First-principles data

When YCo4Cu (P-3m1) is calculated with DFT (r2SCAN), the net spin moment is 1.02 μB/atom.

When hexagonal Au5Eu (P6/mmm) is calculated with DFT (r2SCAN), the net spin moment is 1.18 μB/atom. When it is measured, the net moment is 1.17 μB/atom (at 2 K, by magnetisation measurements, on a single crystal).

We ran DFT (r2SCAN) on KZnVO4 (Cc) and found that its net spin moment is 0.00 μB/atom.

When triclinic Ti4Se5 (P-1) is calculated with DFT (r2SCAN), the net spin moment is 0.00 μB/atom.

When hexagonal GaMn6LuGe5 (P-6m2) is calculated with DFT (r2SCAN), the net spin moment is 0.00 μB/atom.

We ran DFT (r2SCAN) on rhombohedral NiS2 (R-3m) and found that its net spin moment is 0.00 μB/atom.

When tetragonal Al3Co8Nb4Si (I4/mmm) is calculated with DFT (r2SCAN), the net spin moment is 0.56 μB/atom.

We ran r²SCAN+rVV10 on monoclinic Sr2GeAs2 (P21/c) and found that its net spin moment is 0.00 μB/atom.

When SiC (P42/mnm) is calculated with DFT (PBE), the net spin moment is 0.00 μB/atom.

We ran DFT (r2SCAN) on tetragonal AgSrSi3 (I4mm) and found that its net spin moment is 0.00 μB/atom.

When rhombohedral Co3LiS8 (R-3) is calculated with DFT (r2SCAN), the net spin moment is 0.17 μB/atom.

When trigonal MnGe4Te5 (P3m1) is calculated with DFT (r2SCAN), the net spin moment is 0.00 μB/atom.

When SrRh2Bi2 (P3221) is calculated with DFT (PBEsol), the net spin moment is 0.00 μB/atom.

We ran DFT (r2SCAN) on tetragonal InPt2ScLu (P42/mnm) and found that its net spin moment is 0.00 μB/atom.

When tetragonal In3Zr (I4/mmm) is calculated with DFT (r2SCAN), the net spin moment is 0.00 μB/atom.

We ran r²SCAN+rVV10 on monoclinic Ti2NaRbO5 (Cm) and found that its net spin moment is 0.00 μB/atom.

We ran DFT (r2SCAN) on BaCu2CdF8 (I422) and found that its net spin moment is 0.00 μB/atom.

We ran DFT (r2SCAN) on cubic NbRbF6 (Fm-3m) and found that its net spin moment is 0.00 μB/atom.

We ran HSE06+D3 on orthorhombic CdRaSiTe4 (I222) and found that its net spin moment is 0.00 μB/atom.

We ran DFT (r2SCAN) on beta-Y2NCl3 (C2/m) and found that its net spin moment is 0.00 μB/atom.

We ran DFT (r2SCAN) on monoclinic KSbSe2 (C2/c) and found that its net spin moment is 0.00 μB/atom.

We ran DFT (r2SCAN) on cubic C3N4 (P-43m) and found that its net spin moment is 0.00 μB/atom.

When tetragonal Mo2EuNaO8 (I-4) is calculated with DFT (r2SCAN) (remark: the magnetic order is undecided), the net spin moment is 0.50 μB/atom.

When rhombohedral Ca3Ge2O4Te3 (R3m) is calculated with r²SCAN+rVV10, the net spin moment is 0.00 μB/atom.

When LiMoN2 (P63/mmc) is calculated with DFT (r2SCAN), the net spin moment is 0.00 μB/atom.

When cubic GaCr3 (Pm-3n) is calculated with DFT (PBE), the net spin moment is 0.00 μB/atom.

We ran DFT (r2SCAN) on TlMgI3 (Pm-3m) and found that its net spin moment is 0.00 μB/atom.

When trigonal AlEuLiF6 (P-31c) is calculated with DFT (r2SCAN) (remark: the magnetic order is undecided), the net spin moment is 0.78 μB/atom.

When monoclinic SnFe2CaO6 (C2/c) is calculated with DFT (r2SCAN), the net spin moment is 0.00 μB/atom.

We ran DFT (r2SCAN) on FeMoO4 (F-43m) and found that its net spin moment is 0.67 μB/atom.

We ran r²SCAN+U+rVV10 on triclinic MnRbF4 (P-1) (remark: the magnetic order is undecided) and found that its net spin moment is 0.67 μB/atom.

When Ca3Fe7O13 (Cm) is calculated with r²SCAN+U, the net spin moment is 0.00 μB/atom.